Crystal	Space group	Case	Method	Remark	Result	measured
PtSTe	#187	-	DFT-LDA	-	density of states within about 0.2 eV of the Fermi level 0.573 states/eV per atom	-
C54 titanium disilicide	#70	uniaxial strain ∥ [010]: +2%, transverse dimensions constant	DFT (PBEsol)	-	density of states within about 0.2 eV of the Fermi level 0.370 states/eV per atom; energy relative to the unstrained cell 4.971 meV/atom; uniaxial stress, positive in tension 6.227 GPa	-
MnPtPdNi5	#47	-	DFT (PBEsol)	-	density of states within about 0.2 eV of the Fermi level 1.499 states/eV per atom; spin polarisation near the Fermi level -39.54 %; largest spin moment on one atom 3.324 μB	-
CuTlO2	#194	-	PW91	doubtful	density of states within about 0.2 eV of the Fermi level 0.342 states/eV per atom	-
rock-salt VN	Fm-3m	-	revPBE	doubtful	density of states within about 0.2 eV of the Fermi level 0.843 states/eV per atom	-
TaMoS3Se	P3m1	+2% uniaxial strain along [1-100]	RPBE	-	density of states within about 0.2 eV of the Fermi level 0.416 states/eV per atom	-
TaTiSi2	R-3m	-	DFT (PBEsol)	-	density of states within about 0.2 eV of the Fermi level 0.604 states/eV per atom; mean Fermi velocity 4.065 10⁵ m/s	-
ordered Zr0.5Ti0.5Si2	#22	-	MS2	-	density of states within about 0.2 eV of the Fermi level 0.336 states/eV per atom	-
NbCoCu	#74	-	DFT (PBEsol)	-	density of states within about 0.2 eV of the Fermi level 1.288 states/eV per atom; spin polarisation near the Fermi level 5.18 %; largest spin moment on one atom 0.198 μB	-
TaZr2N3	#139	uniaxial [100] strain of +4.5%	DFT (PBEsol)	-	density of states within about 0.2 eV of the Fermi level 0.379 states/eV per atom; uniaxial stress, positive in tension 13.67 GPa	-
AuTe2I	#51	-3% biaxial strain parallel to (001)	PBE+D3	doubtful	density of states within about 0.2 eV of the Fermi level 0.125 states/eV per atom	-
Ag3Sb	#187	-	LAK	-	density of states within about 0.2 eV of the Fermi level 0.310 states/eV per atom	-
Li3Zr2Ir3B	R3m	-0.75% uniaxial strain along [0001]	DFT (PBEsol)	-	density of states within about 0.2 eV of the Fermi level 0.582 states/eV per atom; energy relative to the unstrained cell 0.493 meV/atom; uniaxial stress, positive in tension -1.442 GPa	-
NiCu3	#166	-	r2SCAN meta-GGA	-	density of states within about 0.2 eV of the Fermi level 0.508 states/eV per atom; mean Fermi velocity 5.591 10⁵ m/s	-
IrCoNiSi6	#107	-1.5% biaxial strain parallel to (001)	r2SCAN meta-GGA	-	density of states within about 0.2 eV of the Fermi level 0.276 states/eV per atom	-
Ba2NbZrO6	#123	+2.25% [110]/[001] shear strain	DFT (PBE)	-	density of states within about 0.2 eV of the Fermi level 0.235 states/eV per atom; energy relative to the unstrained cell 1.831 meV/atom; shear stress 1.779 GPa	-
WMoRu5Ir	#38	-	SCAN	-	density of states within about 0.2 eV of the Fermi level 0.807 states/eV per atom	-
CoNi3	#166	uniaxial [0001] strain of -0.5%	DFT (PBEsol)	-	density of states within about 0.2 eV of the Fermi level 1.216 states/eV per atom; mean Fermi velocity 2.979 10⁵ m/s; spin polarisation near the Fermi level -73.67 %; largest spin moment on one atom 1.734 μB; energy relative to the unstrained cell 0.429 meV/atom; uniaxial stress, positive in tension -2.031 GPa	unstrained CoNi3 (alloy, Fm-3m): ordered moment 1.9 μB (for Co, neutron diffuse scattering)
LaRh3Si2	P6/mmm	-	vdW-DF	doubtful	density of states within about 0.2 eV of the Fermi level 0.270 states/eV per atom	-
IrPdSi2	#31	+3% biaxial strain parallel to (001)	rSCAN	-	density of states within about 0.2 eV of the Fermi level 0.163 states/eV per atom	-
hcp aluminium	#194	+1.5% [1-100]/[11-20] shear strain	DFT (PBEsol)	doubtful: the differences between the cells may be largely numerical noise or rounding	density of states within about 0.2 eV of the Fermi level 0.413 states/eV per atom; mean Fermi velocity 14.95 10⁵ m/s	-
molybdenum monoarsenide	#109	-	DFT-LDA	-	density of states within about 0.2 eV of the Fermi level 0.733 states/eV per atom; mean Fermi velocity 3.332 10⁵ m/s	-
hcp cobalt metal	-	(0001) in-plane biaxial strain of +2.4%, no out-of-plane cell relaxation	DFT (PBEsol)	-	density of states within about 0.2 eV of the Fermi level 0.880 states/eV per atom; spin polarisation near the Fermi level -63.73 %; largest spin moment on one atom 1.621 μB; mean in-plane stress, positive in tension 12.38 GPa	unstrained Co (P63/mmc): ordered moment 1.71 μB (powder, for Co)
NiCu2Zn	#123	uniaxial [110] strain of -0.8%	DFT-LDA	-	density of states within about 0.2 eV of the Fermi level 0.261 states/eV per atom; mean Fermi velocity 6.593 10⁵ m/s; energy relative to the unstrained cell 0.538 meV/atom; uniaxial stress, positive in tension -1.962 GPa	-
Ti2CN	Pmmn	-	DFT (PBEsol)	-	density of states within about 0.2 eV of the Fermi level 0.284 states/eV per atom	-
ordered NiSi0.25Ge0.75	#6	+3.6% [001]/[100] shear strain	WC	-	density of states within about 0.2 eV of the Fermi level 0.286 states/eV per atom	-
Au3Ag2In2Sn3	#6	-	DFT (PBEsol)	-	density of states within about 0.2 eV of the Fermi level 0.383 states/eV per atom	-
Ru3Pt2Ni3	#99	cell parameters taken from Fe3Pt2Ni3	rev-vdW-DF2	-	density of states within about 0.2 eV of the Fermi level 1.222 states/eV per atom	-
ordered Ta0.5Nb0.5	#221	-	rSCAN	-	density of states within about 0.2 eV of the Fermi level 1.432 states/eV per atom; mean Fermi velocity 5.482 10⁵ m/s	-
TiMo2Se6	-	freestanding sheet	GFN1-xTB (tight binding)	-	density of states within about 0.2 eV of the Fermi level 0.396 states/eV per atom	-
Ta2CrV2N5	#156	-	DFT (PBEsol)	-	density of states within about 0.2 eV of the Fermi level 0.242 states/eV per atom	-
LaNiLi	#189	-	PBE+SOC	-	density of states within about 0.2 eV of the Fermi level 0.623 states/eV per atom	-